compound & space group & case & functional & theoretical maximum bandgap in the neighbourhood of the Fermi energy [eV] & theoretical electronic gap between occupied and empty levels [eV] & expt. \\
\hline
MoSSe & P-6m2 & neutral Se-on-Mo antisite (next to 6 S), 24-atom cell & optB88-vdW & 0.405 & 0.119 & MoSSe (P3m1): optical gap 1.78 eV (film, 1 layer, 0 K, photoluminescence of the neutral exciton) \\
HfZrTi2O8 & No. 21 & - & WC & 2.220 & 2.220 & - \\
Pb2SnTiO6 & No. 99 & Sc at the Sn position, 1 out of 4 & DFT-PBEsol & 2.400 & 0.000 & - \\
TlInP2S7 & No. 5 & - & HSE06@PBE & 2.661 & 2.661 & - \\